Simulation summary

Sc$_{3}$SbSe$_{6}$, atomically thin sheet
functional: DFT-LDA
remark: doubtful
ionization energy: 6.30 eV

intermetallic AuAl$_{2}$ in Fm-3m, at the lattice parameters of AuGa$_{2}$
functional: MACE-MPA-0 (machine-learned potential)
shear modulus (Hill average): 40.79 GPa
Young's modulus (Hill average): 102.0 GPa
elastic constant C11: 110.6 GPa
elastic constant C12: 46.89 GPa
elastic constant C44: 48.12 GPa

calcium zinc oxide CaZnO$_{2}$ in P3m1, biaxially strained by -1% in the (0001) plane
functional: GGA-PBEsol
lattice constant a: 3.193 Å
lattice constant c: 15.44 Å
density: 5.021 g/cm³
mean distance to the nearest neighbour: 2.228 Å
shortest distance from O to its first shell of neighbours: 2.184 Å
longest distance from O to its first shell of neighbours: 2.330 Å

intermetallic TaRu$_{2}$Ag in Fm-3m, at a pressure of 5 GPa
functional: GGA-PBE
volume: 15.4 Å³ per atom

Bi$_{2}$Sb$_{2}$Se$_{3}$Te$_{3}$ in R3m, biaxially strained by -1% in the (0001) plane
functional: PBE+D3(BJ)
lattice constant c: 58.93 Å
density: 7.213 g/cm³
mean distance to the nearest neighbour: 2.973 Å
shortest distance from Sb to its first shell of neighbours: 2.971 Å
longest distance from Sb to its first shell of neighbours: 3.007 Å
strain normal to the (0001) plane: 1.058 %

nickel boride Ni$_{2}$B in I4/mcm
functional: GGA-PBEsol
formation energy: -0.35 eV per atom
expt.: formation enthalpy -63.8 kJ/mol (tetragonal, 298 K)

L12 TaCo$_{3}$
functional: GGA-PBEsol
elastic constant C44: 191.8 GPa

Ni$_{2}$GeSi in P2$_{1}$/m, biaxially strained by -1% in the (001) plane
functional: DFT-LDA
volume: 11.9 Å³ per atom

strontium magnesium oxide SrMgO$_{2}$ in Pnma
functional: PET-OMat-S (machine-learned potential)
remark: without LO-TO splitting
highest zone-center phonon: 547 cm⁻¹

β-Ti
functional: r2SCAN meta-GGA
density of states within about 0.2 eV of the Fermi level: 2.222 states/eV per atom
mean Fermi velocity: 3.016 10⁵ m/s

intermetallic RhCo in R-3m
functional: DFT-LDA
remark: not the ground state; doubtful
magnetic moment: 0.71 μB per atom

rock salt AlN
functional: PET-OMAD-S+D3(BJ) (machine-learned potential)
volume: 8.1 Å³ per atom
expt.: AlN (P63mc): volume 10.43 Å³/atom (diffraction)

YNi2B2C in I4/mmm
functional: MACE-MPA-0 (machine-learned potential)
volume: 10.8 Å³ per atom

indium aluminum phosphide In$_{5}$AlP$_{6}$ in Cm
functional: HSE06@PBE
calculated smallest direct gap: 1.718 eV

cadmium mercury chloride CdHgCl$_{4}$ in C2/m
functional: GLLB-SC
hole mass (harmonic mean over directions): 1.405 m_e

molybdenum vanadium sulfide MoVS$_{4}$, atomically thin sheet, uniaxial strain ε$_{yy}$ = +1.6%, y in-plane and ⊥ shortest lattice vector
functional: GGA-PBEsol
density of states within about 0.2 eV of the Fermi level: 0.522 states/eV per atom
energy relative to the unstrained cell: 2.334 meV/atom
uniaxial stress, positive in tension: 1.686 N/m

intermetallic BaAg$_{2}$Pb in R-3m, uniaxial strain ∥ [0001]: -1%
functional: PET-OMat-S (machine-learned potential)
energy relative to the unstrained cell: 0.299 meV/atom
uniaxial stress, positive in tension: -0.176 GPa

ZnLa$_{2}$P$_{2}$Te in P-6m2
functional: PET-OMat-S (machine-learned potential)
volume: 33.6 Å³ per atom

CuAgCl2 in P-4m2
functional: GW (G₀W₀@PBE)
calculated smallest direct gap: 1.232 eV

ReSTe in P6$_{3}$mc
functional: PBE+D3(BJ)
volume: 19.8 Å³ per atom
expt.: ReSTe (F-43m): volume 21.19 Å³/atom (diffraction)

Zn$_{2}$NBr in P3m1
functional: HSE06 hybrid DFT
calculated band gap: 1.20 eV
expt.: Zn2NBr (Pna21): band gap 3.28 eV

B2 NbRu
functional: revPBE
density of states within about 0.2 eV of the Fermi level: 1.670 states/eV per atom
mean Fermi velocity: 3.063 10⁵ m/s

InSe, sheet
functional: r2SCAN meta-GGA
mean in-plane Young's modulus of the sheet: 53.01 N/m

CoAg in P4/nmm
functional: GGA-PBE
magnetic moment: 0.86 μB per atom

intermetallic PtNi$_{3}$AuZn$_{3}$ in P-4m2, biaxially strained by +0.8% in the (100) plane
functional: GGA-PBE
energy relative to the unstrained cell: 0.784 meV/atom
mean in-plane stress, positive in tension: 1.181 GPa

indium aluminum phosphide InAl$_{5}$P$_{6}$ in Cm, -3% strain along the [010] axis, no transverse cell relaxation
functional: HSE06@PBE
calculated smallest direct gap: 2.686 eV

InScZnO4 in R3m
functional: GGA-PBEsol
density: 5.483 g/cm³
mean distance to the nearest neighbour: 2.025 Å
lattice constant a: 3.392 Å
lattice constant c: 26.36 Å
mean distance from the Sc site to its 5 nearest neighbours: 2.019 Å

WRu in P4/mmm
functional: PET-OMat-S (machine-learned potential)
bulk modulus: 291 GPa

Sn2ZrTiO6 in Fm-3m, on the lattice of Pb2ZrTiO6
functional: GGA-PBEsol
calculated band gap: 1.71 eV

zirconium titanium sulfide ZrTiS$_{6}$, atomically thin sheet, isotropic in-plane strain of +3%
functional: HSE06 hybrid DFT
remark: doubtful
ionization energy: 6.47 eV

intermetallic Mn$_{3}$CoNi$_{4}$ in Cmmm, biaxially strained by -1.6% in the (001) plane
functional: GGA-PBE
remark: doubtful
magnetic moment: 1.83 μB per atom

LaRu3Si2 in P6/mmm, -1.6% biaxial strain in the (0001) plane
functional: GGA-PBEsol
volume: 16.1 Å³ per atom
expt.: unstrained LaRu3Si2 (P63/m): volume 16.55 Å³/atom (diffraction)